CuCoAl in Pmmm / PBE (remark: without LO-TO splitting) / highest phonon wavenumber at q = 0 (without LO–TO splitting): 411 cm-1
orthorhombic CdAuGe8 in Cmmm / PET-OMat-S (machine-learned potential) (remark: without LO-TO splitting) / highest phonon wavenumber at q = 0 (without LO–TO splitting): 225 cm-1
monoclinic HgCdSn3Se5 in Cm / PET-MAD-S 1.6 (machine-learned potential) (remark: without LO-TO splitting) / highest phonon wavenumber at q = 0 (without LO–TO splitting): 160 cm-1
cadmium chloride, two-dimensional structure, +3% uniaxial strain in its plane, at right angles to a shortest lattice vector, other dimensions held / PBEsol (remark: without LO-TO splitting) / highest phonon wavenumber at q = 0 (without LO–TO splitting): 227 cm-1
cubic ZnAgCu2 in Fm-3m / PET-OMAD-S (machine-learned potential) (remark: without LO-TO splitting) / highest phonon wavenumber at q = 0 (without LO–TO splitting): 206 cm-1
rhombohedral ordered CoGe0.125Si0.875 in R3 / GFN1-xTB (tight binding) (remark: without LO-TO splitting) / highest phonon wavenumber at q = 0 (without LO–TO splitting): 410 cm-1
monoclinic Ni3Pt2Co in Cm / MACE-MPA-0 (machine-learned potential) (remark: without LO-TO splitting) / highest phonon wavenumber at q = 0 (without LO–TO splitting): 254 cm-1
anatase titanium dioxide in I4_1/amd, +2% uniaxial strain along [110], other dimensions held / PBE (remark: without LO-TO splitting) / highest phonon wavenumber at q = 0 (without LO–TO splitting): 578 cm-1 [experiment: unstrained TiO2 (anatase, I41/amd): highest zone-centre phonon = 639 cm⁻¹ (powder, Raman)]
rhombohedral Cu3Co in R-3m / PET-OMat-S (machine-learned potential) (remark: without LO-TO splitting) / highest phonon wavenumber at q = 0 (without LO–TO splitting): 262 cm-1
tetragonal mercury thiogallate in P-42m / PET-OMAD-S+D3(BJ) (machine-learned potential) (remark: without LO-TO splitting) / highest phonon wavenumber at q = 0 (without LO–TO splitting): 340 cm-1
cubic ordered Sn0.5Si0.5O2 in F-43m, at 5 GPa / PBE (remark: without LO-TO splitting) / highest phonon wavenumber at q = 0 (without LO–TO splitting): 1132 cm-1
trigonal Sn6C5Ge in P3m1 / SevenNet-0 (machine-learned potential) (remark: without LO-TO splitting) / highest phonon wavenumber at q = 0 (without LO–TO splitting): 682 cm-1